We ran DFT-r2SCAN on rhombohedral KCsSe [R3̄m] and found that its atomic volume is 44.0 Å³/atom.

When Co2RuAl3 [P4/mmm] is calculated with DFT-HSE06, the atomic volume is 11.9 Å³/atom.

We ran DFT-PBEsol on monoclinic Sn₂AuSb [C2/m] and found that its atomic volume is 25.1 Å³/atom.

When cubic InVF₃ [Pm3̄m] is calculated with WC, the atomic volume is 14.2 Å³/atom.

We ran r2SCAN+rVV10 on trigonal As₂Se₃ [P3̄m1] (at a pressure of 2 GPa) and found that its atomic volume is 22.4 Å³/atom. When As2Se3 (P21/c) at ambient pressure is measured, the volume is 25.62 Å³/atom (diffraction).

We ran r2SCAN-L on inverse Heusler GaNiCo₂ and found that its atomic volume is 11.4 Å³/atom.

When tetragonal ScLuSe₂ [P4/mmm] is calculated with MS-B86bl (remark: doubtful: the cell isn't fully relaxed), the atomic volume is 21.5 Å³/atom.

When trigonal LaCa [P3̄m1] is calculated with DFT-PBEsol, the atomic volume is 37.7 Å³/atom.

We ran r2SCAN+D3(BJ) on trigonal ZrSSe [P3m1] (at a pressure of 1.5 GPa) and found that its atomic volume is 23.1 Å³/atom.

We ran DFT (LDA) on tetragonal GeB₂Se₄ [I422] and found that its atomic volume is 18.5 Å³/atom.

We ran DFT-HSE06 on Hf2C [R-3m] and found that its atomic volume is 16.4 Å³/atom.

We ran PET-OMat-S (machine-learned potential) on hexagonal Al₆Ga₂Ru [P6̄2m] and found that its atomic volume is 16.3 Å³/atom.